DFT results

CaMnFeSi2 [I-4m2], (100) surface, 3.8 Å film
functional: PBEsol
workfunction: 3.72 eV

PbBi₂S₄ [R3̄m, rhombohedral], nanosheet, 2 ML
functional: BEEF-vdW
E_vac − E_VBM: 6.73 eV

Mg₂SeI₂ [R3̄m, rhombohedral], nanosheet, 2 ML
functional: r²SCAN+D3(BJ)
direction-averaged hole mass mh (harmonic mean): 0.533 m0

LuPdPb [P6̄2m, hexagonal]
functional: r2SCAN
volume: 21.8 Å^3/atom

full-Heusler HfNi₂Sn, (110) surface, slab thickness = 4.4 Å
functional: r2SCAN
workfunction: 4.26 eV

GaMoO4F [P4/nmm], (100) surface, 16.9 Å film
functional: PBEsol
average distance from each atom to its closest neighbor: 1.808 Å
distance between the top and bottom atomic planes of the slab: 16.40 Å
shortest interatomic contact: 1.685 Å

Eu₂H₃Cl [P3̄m1, trigonal], Cl-site Br, 1 in every 4 substituted
functional: PBEsol
net spin magnetisation per cell: 56 Bohr magnetons
highest spin moment of any atom: 6.649 Bohr magnetons

Cs2HgClBr3 [Immm], (100) surface, 13.6 Å film
functional: HISS+SOC
computed Eg (direct): 3.118 eV

WInO4 [P21/c], (001) surface, 8.0 Å film
functional: PBEsol
workfunction: 6.13 eV

MgAg₂SnTeSe₃ [Cm, monoclinic]
functional: HSE06
E_form: -0.55 eV atom⁻¹

GeO₂ [C2/m, monoclinic], (001) surface, slab thickness = 19.6 Å
functional: AM05
computed VBM–CBM gap: 2.41 eV
observed: bulk GeO2 (rutile, P42/mnm): band gap 4.68 eV (10 K, optical absorption)

Pd₂Se₃ [R3̄c, rhombohedral], Se-site S, 1 in every 24 substituted
functional: HSE06
remark: doubtful: it includes the strain energy of another functional's geometry
substitution energy E_sub: 0.25 eV

LaCuS2 [Pnma], (100) surface, 7.2 Å film
functional: HSE06
computed VBM–CBM gap: 2.94 eV

PbI2 [Cmc21]
functional: rVV10
volume: 42.8 Å^3/atom
observed: PbI2 (R-3m): volume 41.84 Å³/atom (diffraction)

SnGe2Te3 [P3m1], sheet, 2 layers
functional: r²SCAN+rVV10
average distance from each atom to its closest neighbor: 2.844 Å
thickness between the outermost atoms: 20.65 Å
mean interlayer spacing ⟨d⟩: 11.41 Å

Al6AsN5 [P31m]
functional: r2SCAN
median photon energy of the optical transitions: 7.636 eV
alloy formation enthalpy from the P63mc parent compounds AlN and AlAs: 180.6 meV per atom

Ag₂HgSI₂ [Cmc2₁, orthorhombic], (100) surface, slab thickness = 20.3 Å
functional: sX-LDA
remark: doubtful: it includes the strain energy of another functional's geometry
surface energy σ: 0.19 J/m2

Pa₃As₄ [I4̄3d, cubic], neutral As self-interstitial, 28 atoms/cell
functional: HSE06
D(E) averaged from about 0.4 eV below to about 0.4 eV above EF: 0.847 states/eV per atom

InAlBSb₃ [Cm, monoclinic]
functional: PBEsol
D(E) averaged from about 0.2 eV below to about 0.2 eV above EF: 0.046 states/eV per atom

SrPb₄SeS₄ [Imm2, orthorhombic]
functional: r2SCAN
direction-averaged hole mass mh (harmonic mean): 0.237 m0
alloy formation enthalpy from the Immm parent compounds SrPb₄Se₅ and SrPb₄S₅: -0.203 meV per atom

Nb₆WC₂N₅ [P1, triclinic], neutral N-on-C antisite defect (next to 6 Nb), 28-atom supercell, referenced to the pure elements
functional: PET-MAD-S 1.6 (machine-learned potential)
defect formation enthalpy ΔHf: -1.62 eV

Zr3TiWSi3 [P-6c2], Hf substituting for Zr, 1 in 12
functional: HSE06
D(E) averaged from about 0.4 eV below to about 0.4 eV above EF: 0.453 states/eV per atom

CuZn2Al [I4/mmm], (100) surface, 3.8 Å film
functional: HSE06
remark: doubtful
workfunction: 4.04 eV

Ag₂TlAlS₄ [I4̄, tetragonal]
functional: r2SCAN
Voigt–Reuss–Hill shear modulus: 15.97 GPa
modulus of elasticity (Hill average): 44.07 GPa
elastic stiffness coefficient c11: 76.01 GPa
elastic stiffness coefficient c12: 54.82 GPa
elastic stiffness coefficient c13: 54.17 GPa
elastic stiffness coefficient c33: 70.27 GPa

6H-ZnS [P63mc]
functional: M06
computed largest energy gap near the Fermi level: 4.009 eV
computed occupied-unoccupied gap: 4.009 eV
observed: band gap 3.84 eV (6H)

In₂GaAlTe₄ [C2, monoclinic], (100) surface, slab thickness = 7.0 Å
functional: HSE06
computed VBM–CBM gap: 1.84 eV

SrAgAl₂Si [Imm2, orthorhombic], (010) surface, slab thickness = 10.9 Å
functional: r2SCAN
workfunction: 3.63 eV

Y₈CTe₃S₃ [R3̄m, rhombohedral]
functional: HSE12s
D(E) averaged from about 0.4 eV below to about 0.4 eV above EF: 0.387 states/eV per atom

Cd₂SeTe [Pmn2₁, orthorhombic], (100) surface, slab thickness = 8.9 Å
functional: TPSS
remark: doubtful: it includes the strain energy of another functional's geometry
surface energy σ: 0.20 J/m2

Ca4ZnSn2 [R-3m], neutral Ca vacancy (5-fold site), 28-atom cell
functional: PBEsol
computed occupied-unoccupied gap: 0.000 eV

Zr4GaSi [I422]
functional: HSE06
B0: 122 GPa

In₃Ga₂P₄Sb [R3m, rhombohedral], (112̄0) surface, slab thickness = 4.1 Å
functional: vdW-DF3-opt2
remark: doubtful: it includes the strain energy of another functional's geometry
surface energy σ: 0.51 J/m2